DFT results

With DFT (PBE), we obtain for CrO3 (Ama2) (remark: doubtful) a hole effective mass mh* harmonically averaged over directions of 2.554 m_0.
With PET-OMat-S (machine-learned potential), we obtain for SnGeSi14 (P-42m) (-0.8% isotropic strain within the (001) plane) an atomic volume of 21.2 Å3/atom.
With DFT (r2SCAN), we obtain for a two-dimensional structure of WNbS3Se (in-plane uniaxial ε = -0.75%, ⊥ shortest lattice translation) (remark: doubtful) a work function Φ of 5.98 eV.
With optB88-vdW, we obtain for SbPO5 (C2/c) an electron effective mass m* of 0.65 m_0.
Calculations on SiSn (P3m1) with PET-OMAD-S (machine-learned potential) yield a minimum optical phonon frequency ω_min at the Γ point (imaginary modes negative) of 41.64 1/cm.
Calculations on MgCd2S3 (P63mc) (-1% biaxial strain in the (10-10) plane) with DFT (r2SCAN) yield a calculated smallest direct gap of 2.135 eV.
Calculations on Li2AuGa (F-43m) with MACE-MPA-0 (machine-learned potential) yield an atomic volume of 15.2 Å3/atom. When it is measured, the volume is 14.81 Å³/atom (diffraction).
Calculations on a sheet of NiH2O2 with LDA+U yield an electron effective mass m* of 0.67 m_0.
With MS2, we obtain for Ca3Pb (Pm-3m) (+1% isotropic strain within the (110) plane) (remark: doubtful: the average over energy may be far from the value at the Fermi level itself, and can even change the other way) a density of states within about 0.2 eV of the Fermi energy of 0.371 states/eV per atom and an avg. Fermi velocity vF of 1.530 10⁵ m/s.
With GFN1-xTB (tight binding), we obtain for In2PAs (I-42d) (+2.4% isotropic strain within the (100) plane) an E(ε) − E(0) of 5.767 meV atom⁻¹ and an average in-plane stress (tensile positive) of 1.400 GPa.
Calculations on Ba2TiPbO6 (P4/mmm) with DFT (PBE) (remark: doubtful) yield a density of states within about 0.2 eV of the Fermi energy of 0.024 states/eV per atom.
Calculations on AlVC2 (P3m1) (+1% uniaxial strain along [0001]) with DFT (PBEsol) yield an average Poisson strain of -0.214 %.